Experimentally, unstrained K2PtC2 (P-3m1) has a = 5.123 Å (298 K, neutron powder diffraction). Within r2SCAN, K2PtC2 [P-3m1, No. 164] (+2% uniaxial strain along [11-20]) is found to have an a of 5.121 angstrom, a c-axis length of 5.196 angstrom, a theoretical density of 4.123 g/cm3, a nearest-neighbor distance averaged over all atoms of 2.095 angstrom, a distance from potassium to the closest atom in its first coordination shell of 2.989 angstrom and a maximum distance from K to its first-shell neighbors of 3.042 angstrom.